First-principles data

DFT (PBE) run on Li4AgF5 (space group C2/m), (001) biaxial strain, ε = -0.75% finished: computed smallest direct gap = 2.858 eV
PBEsol+D3(BJ) run on InGaSe2 (space group R3m) finished: computed smallest direct gap = 0.426 eV
HSE06@PBE run on SnSiO4 (space group Imm2) finished: computed smallest direct gap = 4.622 eV
SCAN run on Ge2Si3C5 (space group P3m1), (0001) biaxial strain, ε = -3% finished: computed smallest direct gap = 3.552 eV
HSE06@PBE run on α-cristobalite germanium(IV) oxide (space group P41212), (001) biaxial strain, ε = -1.2% finished: computed smallest direct gap = 5.313 eV; vs experiment: unstrained GeO2 (rutile, P42/mnm): band gap 4.6 eV
RPBE run on TiSiC2 (space group P3m1), (0001) in-plane biaxial strain of +2.4%, no out-of-plane cell relaxation finished: computed smallest direct gap = 1.169 eV
DFT (PBEsol) run on In2AlN3 (space group P-3m1) finished: computed smallest direct gap = 0.904 eV
DFT-LDA run on SbTaC2 (space group R3m) finished: computed smallest direct gap = 1.592 eV
DFT (PBE) run on SrCaO2 (space group R-3m), ε_[0001] = -1.2%, uniaxial finished: computed smallest direct gap = 3.620 eV
DFT (PBE) run on Pb4MgS4Se (space group Cm) finished: computed smallest direct gap = 1.103 eV
MS2 run on tetragonal Ruddlesden-Popper Sr3Hf2O7, 10 GPa finished: computed smallest direct gap = 4.122 eV
mBJ run on CdZnS2 (space group P-4m2), (001) biaxial strain, ε = +1.5% finished: computed smallest direct gap = 3.057 eV
DFT (PBEsol) run on cubic PbHfO3 (space group Pm-3m) finished: computed smallest direct gap = 2.396 eV; vs experiment: PbHfO3 (perovskite, Pbam): band gap 3.4 eV (optical measurement)
HSE06@PBE run on GeSi2N4 (space group P21/m), (001) biaxial strain, ε = -1% finished: computed smallest direct gap = 5.632 eV
DFT (PBEsol) run on In3GaAl2N6 (space group P3m1) finished: computed smallest direct gap = 0.231 eV
mBJ run on Mg2CdZnO4 (space group R-3m) finished: computed smallest direct gap = 3.424 eV